Simulation summary

crystal & symmetry & case & functional & result & observed \\
\hline
D019 Fe3Sn & P63/mmc & - & r2SCAN & current spin polarization 73 %; minimum plasma frequency over all directions 4.96 eV; largest principal plasma frequency 5.46 eV; ρλ figure of merit 11.9 10⁻¹⁶ Ω m²; ρ$_{0λ}$ along the optimal transport axis 9.9 10⁻¹⁶ Ω m²; ρ$_{0λ}$ along the worst transport axis 13.3 10⁻¹⁶ Ω m² & - \\
CaSiO2(OH)2 & Fdd2 & - & r2SCAN+rVV10 & crystal density 2.90 g cm⁻³; atomization energy per atom 5.36 eV per atom & CaSiO2(OH)2 (suolunite, Fdd2): density = 2.69 g/cm³ (calculated from X-ray cell) \\
Nb$_3$N$_5$ & Cmcm & - & r2SCAN & net magnetization 0.00 Bohr magnetons per atom & - \\
half-Heusler YNiBi & F-43m & temperature: 300 & Boltzmann equation in PET-MAD (on a structure that the potential relaxed and DFT didn't) & mean free path above which phonons carry half of the heat at 300 K (Boltzmann transport, machine-learned potential) 37.0 nm & - \\
Bi2HgS4 & Fd-3m & - & HSE06 & theoretical E$_{gap}$ 0.60 eV & Bi2HgS4 (C2/m): band gap = 1.41 eV (powder, diffuse reflectance) \\
Li$_2$N$_2$O$_5$ & C2 & - & r2SCAN+D4 & net magnetization 0.00 Bohr magnetons per atom & - \\
ordered In$_{0.5}$Ga$_{0.5}$S & R3m & - & HSE06 & theoretical E$_{gap}$ 2.05 eV & - \\
ZrSrN$_2$ & R-3m & - & HSE06, on the structure from r2SCAN & ε$_∞$ (HSE06) 7.80 & - \\